Task: estimate the DFT (r2SCAN) result for Ru3FeSc2C2P2 (Cm).
Answer: volume per atom 13.2 Å³/atom

Q: What does rev-vdW-DF2 give for Zr2GeAsTe2 (P-4m2)?
A: The volume per atom is 22.0 Å³/atom.

Q: What does DFT (r2SCAN) give for Al4CuPtCaSr (Pm)?
A: The volume per atom is 20.8 Å³/atom.

Task: estimate the DFT (r2SCAN) result for PtLaAs (I4_1md).
Answer: volume per atom 22.7 Å³/atom

Task: estimate the MACE-MPA-0 (machine-learned potential) result for NbTaGa2O8 (P2).
Answer: volume per atom 11.1 Å³/atom

Q: What does HSE12s give for Sr2BaTe3 (C2/c)?
A: The volume per atom is 39.6 Å³/atom.

Q: What does PET-OMat-S (machine-learned potential) give for La4Pd3PtGe4N4 (I-42m)?
A: The volume per atom is 17.8 Å³/atom.

Q: What does DFT (r2SCAN) give for Rh6Mn2B (Fm-3m)?
A: The volume per atom is 13.4 Å³/atom.

Task: estimate the DFT (PBEsol) result for Cs2Rh2NiS4 (Fmmm).
Answer: volume per atom 24.6 Å³/atom

Task: estimate the PET-OMat-S (machine-learned potential) result for Zn3Ir2NiLa3 (P-62m).
Answer: volume per atom 20.9 Å³/atom

Q: What does PET-OMat-S (machine-learned potential) give for AuAgSrSiTe3Se (P1)?
A: The volume per atom is 31.4 Å³/atom.

Experiment gives Li2O (Fm-3m) a volume of 8.26 Å³/atom (diffraction).
Q: What does r2SCAN+D4 give for Li2O (P4_2/mnm)?
A: The volume per atom is 9.3 Å³/atom.

Task: estimate the r2SCAN+D3(BJ) result for Nb2PdSe2S4 (C2/m).
Answer: volume per atom 20.1 Å³/atom

Task: estimate the DFT (r2SCAN) result for Sn2VBaF8 (P-1).
Answer: volume per atom 16.3 Å³/atom

Task: estimate the optPBE-vdW result for Y3Sc3RhPbSi (P-6).
Answer: volume per atom 24.1 Å³/atom

Task: estimate the MACE-MPA-0 (machine-learned potential) result for NbTaP4 (P-1).
Answer: volume per atom 15.9 Å³/atom

Q: What does hybrid DFT (HSE06) give for CuPt4 (I4/m)?
A: The volume per atom is 14.6 Å³/atom.

Q: What does SevenNet-0 (machine-learned potential) give for VMoIr10 (Imm2)?
A: The volume per atom is 14.5 Å³/atom.

Q: What does MACE-MPA-0+D3(BJ) (machine-learned potential) give for Ga5InAl2As7Sb (Pm)?
A: The volume per atom is 24.2 Å³/atom.

Q: What does optB88-vdW give for ReMoS4 (Pc)?
A: The volume per atom is 18.2 Å³/atom.

Q: What does hybrid DFT (HSE06) give for MgZn3Te4 (P3m1)?
A: The volume per atom is 30.2 Å³/atom.

Measurements on Nb2O5 (C2/m) find a volume of 14.64 Å³/atom (diffraction).
Q: What does DFT (PBEsol) give for R-Nb2O5?
A: The volume per atom is 13.9 Å³/atom.

Q: What does PET-MAD-S 1.6+D3(BJ) (machine-learned potential) give for Sn3S5Se (Cm)?
A: The volume per atom is 23.4 Å³/atom.

Task: estimate the MACE-MPA-0 (machine-learned potential) result for CaCu3Si3GeO12 (R-3).
Answer: volume per atom 9.0 Å³/atom